{"formula": "monoclinic NH₄PBr₄", "sg": "P2₁", "xc": "r2SCAN+D4", "net spin moment [μB per atom]": 0.0}
{"formula": "hexagonal MnYbB₄", "sg": "P6/mmm", "xc": "DFT-r2SCAN", "mass per unit volume [g/cc]": 7.98, "energy relative to competing phases [meV/atom]": 165, "E_coh per atom [eV atom⁻¹]": 5.45, "electronic DOS g(E_F) [per eV per atom]": 0.44}
{"formula": "Cs2TiTe3", "sg": "Cmcm", "xc": "r2SCAN+rVV10", "net spin moment [μB per atom]": 0.0}
{"formula": "AsI3", "sg": "P-1", "xc": "r2SCAN+D4", "V/N [Å³/atom]": 40, "experiment": "AsI3 (R-3): volume 40.19 Å³/atom (diffraction)"}
{"formula": "tetragonal SrGeP₂", "sg": "I4̄2d", "xc": "r2SCAN+rVV10", "net spin moment [μB per atom]": 0.0}
{"formula": "GeSi2O6", "sg": "C2", "xc": "r2SCAN0", "V/N [Å³/atom]": 13}
{"formula": "cubic PaNH₂", "sg": "Fm3̄m", "xc": "DFT-r2SCAN", "enthalpy of formation [eV atom⁻¹]": -0.6}
{"formula": "chalcopyrite MgSiAs₂", "sg": "I4̄2d", "xc": "diffusion Monte Carlo on cohesion (with LDA's fixed nodes, against r2SCAN)", "ΔE_coh (DMC − DFT) [eV atom⁻¹]": -0.03}
{"formula": "orthorhombic SnAgSbTe₃", "sg": "Imm2", "xc": "r2SCAN+rVV10", "enthalpy of formation [eV atom⁻¹]": -0.2}
{"formula": "monoclinic Th₂MnS₅", "sg": "C2/c", "xc": "r2SCAN+rVV10", "net spin moment [μB per atom]": 0.0}
{"formula": "monoclinic NaK₂SbS₃", "sg": "Cc", "xc": "DFT-HSE06", "calculated direct band gap [eV]": 3.46}
{"formula": "tetragonal N₂H₈Br₄", "sg": "I4/mmm", "xc": "G0W0 with the Bethe-Salpeter equation (from r2SCAN)", "calculated optical energy gap from BSE on top of G0W0 [eV]": 2.71, "G0W0-BSE energy of the first direct exciton [eV]": 2.71, "calculated exciton binding energy included in the optical gap [eV]": 0.89}
{"formula": "tetragonal Bi₂O₃", "sg": "P4₂/mnm", "xc": "r2SCAN+rVV10", "enthalpy of formation [eV atom⁻¹]": -1.3, "experiment": "Bi2O3 (monoclinic, P21/c): formation enthalpy -574 kJ/mol, or -1.19 eV/atom (298 K)"}
{"formula": "CrCl3", "sg": "Pm-3m", "xc": "DFT-PBE", "V/N [Å³/atom]": 26, "experiment": "CrCl3 (P3212): volume 22.60 Å³/atom (diffraction)"}
{"formula": "orthorhombic InS", "sg": "Pccn", "xc": "DFT-PBE", "net spin moment [μB per atom]": 0.0}
{"formula": "orthorhombic CrFeNiO₄", "sg": "Imma", "case": "transition: Curie", "xc": "r2SCAN linear response", "Curie-Weiss temperature from linear response [K]": -644, "energy width of the spin-wave dispersion from a linear-response (LR) calculation [meV]": 178}
{"formula": "LiAuI2", "sg": "I-42d", "xc": "DFT-PBE", "mass per unit volume [g/cc]": 5.58, "energy relative to competing phases [meV/atom]": 79, "E_coh per atom [eV atom⁻¹]": 2.40}
{"formula": "tetragonal FeMnGe₄", "sg": "P4/nbm", "xc": "DFT-r2SCAN", "net spin moment [μB per atom]": 0.7}
{"formula": "Mg2PoTe", "sg": "I-42d", "case": "ion: Mg, by: vacancy, directions: 1", "xc": "r2SCAN+rVV10 (on a learned potential's structures, which DFT didn't relax again where its forces were small, with any size correction from that potential's own relaxations)", "Mg vacancy migration barrier [eV]": 0.64}
{"formula": "monoclinic Mg₃SiS₄I₂", "sg": "C2", "xc": "DFT-r2SCAN", "enthalpy of formation [eV atom⁻¹]": -1.2}
{"formula": "RbTl2AlF6", "sg": "Fm-3m", "xc": "DFT-r2SCAN", "enthalpy of formation [eV atom⁻¹]": -2.9}
{"formula": "Cs2AgF6", "sg": "I4/mmm", "xc": "DFT-HSE06", "maximum local moment m_max [μ_B]": 0.38, "μ_0M [T]": 0.00, "E(lowest non-FM order) − E(FM) [meV per magnetic atom]": 0.0}
{"formula": "trigonal IrNaCs₂F₆", "sg": "P3̄m1", "xc": "DFT-r2SCAN", "ε_elec from r2SCAN": 2.32}
{"formula": "Li2RaSnS4", "sg": "I-42m", "xc": "DFT-r2SCAN", "mass per unit volume [g/cc]": 4.04, "energy relative to competing phases [meV/atom]": -26, "E_coh per atom [eV atom⁻¹]": 3.88}